Calculated properties

Formula, Space group, Case, measured, Functional, Calculated E_gap [eV]
TaNb2Ru3Ni3Cu3, "P-1, no. 2", -, -, HSE12s, 0.00
SrB2SiO6, "R-3, no. 148", -, -, DD-PBE0, 9.35
Y4Au3Li, "P4/mmm, no. 123", +2.4% biaxial strain in the (001) plane, -, HSE, 0.00
ZrSn2Se4Te2, P3m1, "+1.5% biaxial strain in the (0001) plane, other dimensions held", -, r²SCAN+rVV10, 0.00
TiTa2W, "P4/mmm, no. 123", on the lattice of TiTa2Cr, -, HISS+SOC, 0.00
RhAl, "R-3m, no. 166", -, -, HSE12, 0.00
Be4Te3O, "P-43m, no. 215", -, -, r²SCAN, 0.19
SrEuPt2Ge6, "Amm2, no. 38", -, -, r²SCAN, 0.00
SrLa2S2F4, "I4/mmm, no. 139", +0.5% biaxial strain in the (001) plane, -, HISS+SOC, 3.10
WMoPtAl, "F-43m, no. 216", -, -, HISS, 0.00
RuB2, Pmmn, +1% biaxial strain in the (100) plane, "unstrained RuB2 (Pmmn): band gap = 0 eV (a metal, no gap)", HSE, 0.00
SrNiTeO6, "P312, no. 149", "+3.6% biaxial strain in the (0001) plane, other dimensions held", -, DD-RSH-CAM+SOC, 4.25
Cs2PtF4Cl2, I4/mmm, -, -, r²SCAN-L, 2.00
CdBiO2Cl, "P21/m, no. 11", -, -, r²SCAN+D4, 3.50
Ca2SF2, "P-3m1, no. 164", +3% shear strain between [0001] and [1-100], -, r²SCAN+D4, 4.02
Al4AsSb3, Pmm2, -, -, r²SCAN50, 3.42